{"formula": "monoclinic MgCdHgTe₃", "sg": "Cm", "xc": "HSEsol", "calculated direct band gap [eV]": 1.380}
{"formula": "orthorhombic Au₂TiSe₃", "sg": "Imm2", "xc": "PBE0+SOC", "calculated direct band gap [eV]": 1.649}
{"formula": "monoclinic Mg₂BeS₃", "sg": "Cc", "case": "+1.5% shear strain between [010] and [001]", "xc": "optB86b-vdW", "calculated direct band gap [eV]": 3.602}
{"formula": "orthorhombic Cu₂GeS₃ (copper germanium sulfide)", "sg": "Imm2", "case": "+1.2% uniaxial strain along [001]", "xc": "HSE06", "remark": "doubtful", "calculated direct band gap [eV]": 0.771, "lab value": "unstrained Cu2GeS3 (Cc): band gap 1.59 eV (exciton photoluminescence)"}
{"formula": "trigonal CaCl₂ (calcium chloride)", "sg": "P3̄m1", "xc": "DD-RSH-CAM", "calculated direct band gap [eV]": 8.719, "lab value": "CaCl2 (Pnnm): band gap 10.5 eV (single crystal, XPS and quantum yield)"}
{"formula": "scheelite calcium tungsten oxide", "xc": "LDA", "calculated direct band gap [eV]": 4.068}
{"formula": "trigonal LuCuSSe", "sg": "P3m1", "xc": "HSE06", "calculated direct band gap [eV]": 2.792}
{"formula": "rhombohedral Sn₃SeS₅", "sg": "R3", "case": "-0.75% uniaxial strain along [11-20]", "xc": "DSH", "calculated direct band gap [eV]": 2.531}